Calculated properties

- PbF2 (Fm-3m), (111) surface, 6.8 Å film: HSE06@PBE calculated smallest direct gap 6.016 eV; vs observed: bulk PbF2 (cubic, Fm-3m): band gap = 5.0 eV
- Pb5Se2Te3 (C2/m), (010) surface, 12.6 Å film: DFT-PBEsol calculated smallest direct gap 0.858 eV
- tetragonal strontium acetylide(110), 5.8 Å thick film: DFT-r2SCAN calculated smallest direct gap 3.011 eV
- BiSnSbTe$_4$ (P2$_1$/m), nanosheet, 2L: DFT (LDA) calculated smallest direct gap 0.387 eV
- ZnMgO$_2$(11$\bar{2}$0) (P3m1), 6.6 Å thick film: HSE06@PBE calculated smallest direct gap 3.924 eV; vs observed: ZnMgO2 (alloy, P63mc): band gap = 4.5 eV (film)
- Cd2SSe (R-3m): DFT-r2SCAN calculated smallest direct gap 0.343 eV
- Ge$_2$CO$_2$ (I$\bar{4}$m2), nanosheet, 5L: SCAN calculated smallest direct gap 1.954 eV
- GeSiO$_4$(010) (Cmmm), 9.2 Å thick film: PBE0@PBE calculated smallest direct gap 4.704 eV
- titanium(IV) oxide(10$\bar{1}$1) (P6$_2$22), 7.8 Å thick film: DFT-HSE06 calculated smallest direct gap 5.230 eV; vs observed: bulk TiO2 (anatase, I41/amd): smallest direct gap = 3.5 eV
- trimagnesium diphosphide(11$\bar{2}$0) (P$\bar{3}$m1), 8.3 Å thick film: DFT-PBE calculated smallest direct gap 0.936 eV; vs observed: bulk Mg3P2 (Ia-3): band gap = 1.6 eV (approximate value)
- rock salt magnesium monoxide(001), 6.4 Å thick film: DFT-HSE06 calculated smallest direct gap 4.803 eV; vs observed: bulk MgO (Fm-3m): band gap = 7.8 eV (direct)
- zinc blende cadmium monoxide(110), 3.5 Å thick film: DFT-HSE06 calculated smallest direct gap 2.203 eV; vs observed: bulk CdO (rock salt, Fm-3m): smallest direct gap = 2.3 eV
- rock salt magnesium selenide(001), 10.9 Å thick film: DFT-PBEsol calculated smallest direct gap 2.318 eV; vs observed: bulk MgSe (zinc blende, F-43m): band gap = 4.05 eV (300 K)
- rock salt silver monochloride(001) (Fm$\bar{3}$m), 10.9 Å thick film: HSE06@PBE calculated smallest direct gap 3.770 eV; vs observed: bulk AgCl (Fm-3m): smallest direct gap = 5.15 eV (single crystal, direct transition at zone centre)
- BAlAsSb(11$\bar{2}$0) (R3m), 5.8 Å thick film: DFT-PBEsol (remark: doubtful: the gap is so narrow that the bands may be crossed or inverted) calculated smallest direct gap 0.193 eV
- brucite H2MgO2 (P-3m1), sheet, 1 layer: r2SCAN+rVV10 calculated smallest direct gap 4.054 eV